Calculated properties

crystal, space group, method, remark, top optical phonon [cm-1], measured
alpha-SnO, P4/nmm, r2SCAN+rVV10, without LO-TO splitting, 480, -
SrAu₃In₃, Pmmn, DFT-r2SCAN, without LO-TO splitting, 156, -
Rb2BaMo2O8, R-3m, DFT-r2SCAN, has imaginary modes; without LO-TO splitting, 920, -
Pd₅B₂, C2/c, DFT-r2SCAN, without LO-TO splitting, 541, -
vysotskite (PdS), P42/m, DFT-r2SCAN, without LO-TO splitting, 387, "highest zone-centre phonon = 400.1 cm⁻¹ (tetragonal PdS, ceramic, 10 K, Raman scattering)"
SrSn₅Te₆, C2/m, r2SCAN+rVV10, has imaginary modes; without LO-TO splitting, 135, -
K₄SiO₄, P2₁/c, DFT-r2SCAN, without LO-TO splitting, 898, -
ordered In₀.₅Ga₀.₅F₃, R3̄, DFT-r2SCAN, without LO-TO splitting, 628, -